Computed values

[r²SCAN] Pd6Cu6InSn2 (C2/m): ΔE_f = -0.25 eV atom⁻¹
[r²SCAN] RuB2 (ruthenium diboride) (Pmmn), Ti_Ru defect, 1 in 8: density of states within about 0.4 eV of the Fermi energy = 0.225 states/eV per atom
[HISS] Sn3GeS3Se5 (P3m1): computed maximum bandgap in the neighbourhood of the Fermi energy = 0.919 eV, computed E_LUMO − E_HOMO = 0.919 eV
[rVV10] CuAl2-type Ta2Ni (I4/mcm), Au_Ni defect, 1 in 8 (remark: doubtful: it includes the strain energy of another functional's geometry): energy of substitution = 1.21 eV
[HSE] Ni3Bi2Te2, (001)-oriented slab, about 12 Å thick (on the ordered crystal's own axes), with Sb for the outermost Bi: density of states within about 0.2 eV of the Fermi energy = 0.456 states/eV per atom
[MACE-MPA-0 (machine-learned potential)] MgCd3S3Se (P1), Bi_Cd defect (next to 3 S and 1 Se), 1 in 12: energy of substitution = 1.62 eV
[GGA-PBEsol] KScSe2, (11-20)-oriented slab, about 14 Å thick (on the ordered crystal's own axes): E_vac − E_VBM = 4.40 eV
[HSE] thortveitite-type lutetium pyrosilicate, Sc_Lu defect, 25% Sc: computed maximum bandgap in the neighbourhood of the Fermi energy = 6.600 eV, computed E_LUMO − E_HOMO = 6.600 eV; vs experimental value: undoped Lu2Si2O7 (C2/m): optical gap = 7.15 eV (10 K, exciton peak in synchrotron VUV luminescence excitation)